Computed values

tetragonal MnGeO4 (310) (I41md, #109) by r2SCAN+U (remark: may be polar) -> surface formation energy 1.38 J/m2
orthorhombic Ag3AsSe4 (Pmn21, #31) by DD-RSH-CAM with spin-orbit coupling -> theoretical DD-RSH-CAM E_g(min. direct) − E_g(fundamental) 0.00 eV
tetragonal AgCu2SbS4 (123) (I-4, #82) by r2SCAN+rVV10 -> surface formation energy 0.51 J/m2
chalcopyrite LiInSe2 by Boltzmann equation in r2SCAN -> relative coherence contribution to the lattice thermal conductivity at 300 K (BTE, r2SCAN) 1.19 %, ratio of κ_L in the most conductive direction to that in the least conductive at 300 K (Boltzmann transport, r²SCAN) 1.35, minimum principal component of κ_ph(300 K) from the BTE at the r²SCAN level 6.31 W m-1 K-1, mean ratio of phonon line width to phonon frequency at 300 K (DFT-BTE, r2SCAN) 1.23 %, average lattice thermal conductivity at 300 K (r2SCAN) 7.06 W m-1 K-1 [measured: LiInSe2 (Pna21): thermal conductivity 4.9 W/(m K) (295 K)]
tetragonal Ag2MgGeS4 (I-4, #82) by r2SCAN meta-GGA -> volume per atom 22.4 A^3/atom
CuHg2BSe4 (I-42m), (211) surface by r2SCAN+rVV10 -> surface formation energy 0.42 J/m2
defect chalcopyrite CdGa2Se4 (I-4, #82) by phonons at Γ and the response to a field (r2SCAN+rVV10) -> static permittivity entered in the AMSET transport calculation 9.8, effective polar phonon frequency in energy units 25 meV
HoCo2Si2 (I4/mmm) by r2SCAN+rVV10, for the best-conducting or the mean polarisation (remark: above a zero of ε1 at 1.93 eV that is too damped to count) -> energy of the lowest-lying plasmon mode for the most conducting or the mean polarization 17.55 eV
kesterite-type Cu2ZnSiTe4 by HSE06 with spin-orbit coupling -> bandgap calculated using HSE06 with SOC 1.05 eV, spin-orbit split-off energy Δ_SO (HSE06) 0.748 eV, VB-edge spin splitting Δ_v from HSE06 0.000 meV, HSE06 k-linear spin-splitting coefficient at the VBM 0.08 eV Å, proportion of Rashba-type spin texture at the VB edge calculated with HSE06 0.00 %, single-axis spin fraction at the valence band edge in HSE06 51 % [measured: Cu2ZnSiTe4 (stannite, I-42m): band gap 1.47 eV (300 K, direct)]
NiAl2 (I4/mmm), (103) surface, no spin by r2SCAN meta-GGA -> surface formation energy 1.75 J/m2
orthorhombic Hf3Ni2Si3 (hafnium nickel silicide) (Cmcm, #63) by r2SCAN meta-GGA -> density 10.16 g/cm3, E_compound − E_competing phases -1 meV atom⁻¹, cohesive energy of the solid 6.20 eV per atom, total density of states (TDOS) at E_F 0.40 per eV per atom [measured: density 9.97 g/cm³ (orthorhombic, X-ray density, X-ray diffraction)]
orthorhombic Sc-Cu compound Sc3Cu (031) (Pnma, #62) by r2SCAN meta-GGA -> surface formation energy 1.51 J/m2
tetragonal Ba-Pd-In compound BaPdIn6 (P4/mmm, #123) by r2SCAN meta-GGA -> density 7.28 g/cm3, E_compound − E_competing phases 12 meV atom⁻¹, cohesive energy of the solid 3.06 eV per atom, total density of states (TDOS) at E_F 0.30 per eV per atom
orthorhombic Cs2Mg3Te4 (cesium magnesium telluride) (Ibam, #72) by r2SCAN meta-GGA -> compression modulus 18 GPa
hexagonal Lu-In compound Lu5In3 (10-10) (P63/mcm, #193) by r2SCAN meta-GGA -> surface formation energy 1.21 J/m2
rhombohedral BaCN2 by r2SCAN meta-GGA -> density 3.68 g/cm3, E_compound − E_competing phases 53 meV atom⁻¹, cohesive energy of the solid 5.70 eV per atom [measured: BaCN2 (orthorhombic, Pn21a or Pnma): density 3.11 g/cm³ (single crystal, X-ray density, X-ray diffraction)]
orthorhombic SnB4S7 (Pmn21, #31) by r2SCAN+rVV10 -> formation energy -0.51 eV per atom
CdIn4P4Se (R3m), (11-23) surface by r2SCAN+rVV10 (remark: may be polar) -> surface formation energy 0.92 J/m2
ZrGe2O6 (P-31m) by HSE06 hybrid DFT -> theoretical E_g (direct) 5.50 eV
orthorhombic Ga2AlN3 (gallium aluminum nitride) (Cmc21, #36), carriers: holes, per-atom: 0.1 by r2SCAN meta-GGA -> superconducting T_c at 0.1 holes/atom (r2SCAN) 0.0 K, superconducting critical temperature T_c at a hole doping of 0.1 per atom (anisotropic theory, r2SCAN) 0.0 K, r2SCAN electron-phonon coupling constant λ at a doping of 0.1 holes per atom 0.24, r2SCAN logarithmically averaged phonon energy ħω_log at a doping of 0.1 holes per atom 35.3 meV
tetragonal Hf-Pd compound Hf2Pd (I4/mcm, #140) by r2SCAN meta-GGA -> density 13.14 g/cm3, E_compound − E_competing phases 67 meV atom⁻¹, cohesive energy of the solid 6.06 eV per atom, total density of states (TDOS) at E_F 0.73 per eV per atom
cubic MgHg3S4 (magnesium mercury sulfide) (P-43m, #215) by AMSET without the carriers' screening of phonons (r2SCAN's bands fitted to HSE06's, with spin-orbit coupling) -> POP share of the total hole scattering rate at 900 K (pure crystal) 93 %, p-type power factor anisotropy at 900 K (AMSET, best-axis peak over worst-axis value at the same doping) 1.0, p-type PF_max (AMSET, best axis, 900 K) 14.7 μW/(cm K²), AMSET electrical conductivity at 900 K for a hole concentration of 10¹⁹ cm⁻³ 5 S/cm, μ_h (p = 10¹⁹ cm⁻³, 900 K, AMSET) 3 cm²/Vs
Rb2AuI4 (Pbam) by r2SCAN meta-GGA -> magnetic moment 0.00 μB/atom
tetragonal La2InGe2 (lanthanum indium germanide) (P4/mbm, #127) by r2SCAN+rVV10 -> magnetic moment 0.00 μB/atom